Calculated properties

## Sr3Co2S5Cl2 [I4/mmm]
revTPSS results
remark: doubtful: it includes the strain energy of another functional's geometry
heat of formation: -1.3 eV atom⁻¹

## ordered Sn0.1Si0.4Ge0.5 [Cm, no. 8]
PET-OMAD-S (machine-learned potential) results
bulk modulus K: 70 GPa

## HfMoSe2Te2 [P2/m, no. 10]
RPBE results
remark: doubtful: it includes the strain energy of another functional's geometry
heat of formation: -0.5 eV atom⁻¹

## LiH2OCl [Cmcm], +1.5% biaxial strain in the (100) plane, other dimensions held
PBE+D3 results
remark: doubtful
hole effective mass (harmonic mean over directions): 1.773 m_e

## B3Al4NAs6 [R3m, no. 160]
PBEsol results
average volume per atom: 17 Å³ per atom

## LiInO2 [P6_3/mmc, no. 194]
LDA results
heat of formation: -1.9 eV atom⁻¹

## LaYAl2O6 [I-42m, no. 121], +1.6% uniaxial strain along [100], other dimensions held
PBEsol results
total energy per atom referenced to zero strain: 2.790 meV atom⁻¹
σ_uniaxial (tensile > 0): 5.402 GPa

## Ba3SrO4 [Pm-3m]
optB88-vdW results
hole effective mass (harmonic mean over directions): 0.949 m_e

## Mg3Cd4SeTe6 [Cm, no. 8], +1% biaxial strain in the (001) plane
PBEsol+D3 results
average volume per atom: 32 Å³ per atom

## RuIr [P-6m2, no. 187], -0.5% biaxial strain in the (10-10) plane
SCAN results
N(E) within ~0.2 eV of E_F: 0.775 states/eV per atom
average v_F: 6.095 10⁵ m/s

## Si-I
PET-MAD-S 1.6 (machine-learned potential) results
average volume per atom: 20 Å³ per atom
experiment: volume = 20.02 Å³/atom (diffraction)

## ordered MoS0.5Se1.5 [P3m1, no. 156], -1% biaxial strain in the (0001) plane
PBE+D3(BJ) results
effective mass of electrons: 0.50 m_e